Calculated properties

- (010)-oriented hafnium titanate surface in No. 11, 7.7 Å thin film: HSE03 calculated smallest direct gap 5.244 eV
- Zn3SSeTe in No. 156: PBE0@PBE calculated smallest direct gap 2.050 eV
- 4H-plumbous iodide in No. 186, ultrathin sheet, 2 ML: HSE06@PBE calculated smallest direct gap 3.124 eV [experiment: PbI2 (P63mc): optical gap 2.58 eV (nanostructure, 3 layers, 3 nm, 4 K, exciton photoluminescence peak wavelength)]
- low cristobalite (silicon(IV) oxide): HSE06@PBE calculated smallest direct gap 7.264 eV [experiment: SiO2 (P42/mnm): optical gap 8.75 eV (single crystal, 290 K, optical absorption threshold)]
- (010)-oriented SnGeN2 surface in No. 46, 11.7 Å thin film: HSE06 calculated smallest direct gap 1.720 eV
- scheelite-type zirconium orthogermanate: PBE0@PBE calculated smallest direct gap 6.883 eV
- GaBP2 in P3m1, (11-20) surface, 7.0 Å film: HSE06 calculated smallest direct gap 1.880 eV
- (110)-oriented α-thorium(IV) silicate surface, 10.1 Å thin film: HSE06 calculated smallest direct gap 5.811 eV
- monoclinic zirconium(IV) oxide in No. 14: HSE06@PBE calculated smallest direct gap 5.612 eV [experiment: smallest direct gap 5.3 eV (monoclinic, electron energy loss spectroscopy)]
- (010)-oriented SnGeO4 surface in No. 65, 13.1 Å thin film: HSE06@PBE calculated smallest direct gap 2.592 eV
- (10-10)-oriented KTlCl2 surface in No. 164, 3.7 Å thin film: HSE06@PBE calculated smallest direct gap 4.317 eV
- NaNO2 in Imm2, (010) surface, 8.1 Å film: PBE calculated smallest direct gap 1.826 eV [experiment: bulk NaNO2 (Imm2): optical gap 3.14 eV (293 K)]
- SnGeSeTe in Pm: PBE calculated smallest direct gap 0.585 eV
- roquesite (copper indium disulfide), (110) surface plane, 9.9 Å thin film: PBE+D3 calculated smallest direct gap 0.608 eV [experiment: bulk CuInS2 (tetragonal, I-42d): band gap 1.5 eV (direct)]
- (001)-oriented scheelite hafnium germanate surface, 8.0 Å thin film: HSE06@PBE calculated smallest direct gap 5.482 eV
- (100)-oriented SnSi2 surface in No. 12, H-capped slab of thickness 6.2 Å: HSE06 calculated smallest direct gap 1.797 eV
- (11-20)-oriented CdHgZnS3 surface in No. 156, 8.0 Å thin film: HSE06@PBE calculated smallest direct gap 2.425 eV
- (11-20)-oriented ScZnInO4 surface in No. 160, 6.9 Å thin film: PBE calculated smallest direct gap 1.722 eV
- γ-TaNO: PBEsol calculated smallest direct gap 2.406 eV [experiment: smallest direct gap 2.59 eV (powder, optical)]
- (10-11)-oriented corundum-type gallium sesquioxide surface, 8.4 Å thin film: HSE06@PBE calculated smallest direct gap 3.394 eV [experiment: bulk Ga2O3 (α (corundum), R-3c): smallest direct gap 5.3 eV]
- Cd3STe2 in No. 119: HSE06@PBE calculated smallest direct gap 1.163 eV
- matlockite-type PbFBr: HSE06@PBE calculated smallest direct gap 3.425 eV
- (11-20)-oriented InAlPAs surface in No. 156, 6.2 Å thin film: HSE06@PBE calculated smallest direct gap 1.884 eV
- tiemannite (mercury(II) selenide), (110) surface plane, 17.4 Å thin film: r2SCAN+rVV10 calculated smallest direct gap 0.295 eV [experiment: bulk HgSe (F-43m): band gap 0.0 eV (zero-gap material)]
- SnGeBi4S8 in C2/m, sheet, 2 layers: rVV10 calculated smallest direct gap 0.661 eV
- (10-10)-oriented wurtzite zinc monoselenide surface, 14.0 Å thin film: HSE06@PBE calculated smallest direct gap 2.602 eV [experiment: bulk ZnSe (wurtzite, P63mc): band gap 2.8 eV (0 K, direct)]
- BiSbSeTe2 in No. 160, ultrathin sheet, 2 ML: HSE06 calculated smallest direct gap 0.853 eV
- Al5InN6 in P31m, (10-10) surface, 4.8 Å film: PBE calculated smallest direct gap 1.665 eV
- GaAsP2Se6 in No. 146, ultrathin sheet, 4 ML: PBE+rVV10L calculated smallest direct gap 0.839 eV
- PbCdSSe in No. 160: PBEsol calculated smallest direct gap 1.280 eV
- MoSeTe in No. 160, ultrathin sheet, thickness 1 layer: LDA calculated smallest direct gap 1.416 eV
- Sb4Te5Se in No. 8: HSE06 (remark: doubtful: the gap is so narrow that the bands may be crossed or inverted) calculated smallest direct gap 0.059 eV